Computed values

r²SCAN gives Ta5Re2Pd (space group P4/mmm) a G-modulus of 106 GPa and a Young's modulus of 278 GPa.
r²SCAN+U predicts that Mo₃K₆RbO₁₃ (space group P1̄) has an E_f of -2.07 eV/atom.
r²SCAN gives GaNi₂O₄ (space group Fd3̄m) a volume per atom of 9.8 Å^3/atom.
DD-RSH-CAM with spin-orbit coupling predicts that InAl4N5 (space group I-4) has a calculated VBM–CBM gap of 4.77 eV. When Al0.8In0.2N (alloy, P63mc) is measured, the band gap is 4.24 eV (film, along c, 300 K, spectroscopic ellipsometry).